Simulation summary

Crystal & Space group & System & Theory & Volume [Å³ per atom] & experiment \\
\hline
Sc4SbS2 & Cmcm & -4.5% equibiaxial strain in (001) & r2SCAN & 19.5 & - \\
GaMn6ZrSi5 & P-6m2 & - & SevenNet-l3i5 (machine-learned potential) & 12.8 & - \\
SnPb5S5Se & Pm & - & PBEsol & 25.7 & - \\
GaCu2AuS4 & Ama2 & - & r2SCAN & 19.1 & - \\
HfCu2Te3 & C2/m & uniaxial strain ε = -2.4% along [100] & HSE06 & 24.7 & unstrained HfCu2Te3 (C2/m): volume = 24.42 Å³/atom (diffraction) \\
wurtzite-stannite copper zinc germanium selenide & - & - & r2SCAN & 21.8 & Cu2ZnGeSe4 (I-42m): volume = 21.73 Å³/atom (diffraction) \\
LaAsO4 (lanthanum arsenate) & I4_1/amd & - & r2SCAN & 15.0 & - \\
MnK2S2 & Ibam & uniaxial strain ε = -1.5% along [100] & PBEsol & 26.1 & unstrained MnK2S2 (Ibam): volume = 27.06 Å³/atom (diffraction) \\